DFT results

Formula  Symmetry  System  experiment  Theory  Remark  Volume per atom [A^3/atom]
Fe2MnNi  Fm-3m  -  -  SevenNet-l3i5 (machine-learned potential)  -  11.2
Ca4Hf3RuO12  P4/mmm, tetragonal  -  -  GGA-PBEsol  -  13.0
Al4CO4  Cmc21  -0.5% uniaxial strain along [100]  unstrained Al4CO4 (Cmc21): volume = 12.46 Å³/atom (diffraction)  HSE06  -  12.4
SrLiZnAs2  I-4m2, tetragonal  -  -  PET-MAD-S 1.6 (machine-learned potential)  -  20.7
UZnGa  P63/mmc  -  -  HSE06  doubtful  18.9
Pt3Ag2Cu2  C2/m, monoclinic  -  -  MACE-MPA-0 (machine-learned potential)  -  15.3
Pd8Li  I4/mmm, tetragonal  -  -  GFN1-xTB (tight binding)  -  15.4
KAgHgS2  C2/m  +1.5% biaxial strain in the (010) plane  -  r²SCAN  -  27.6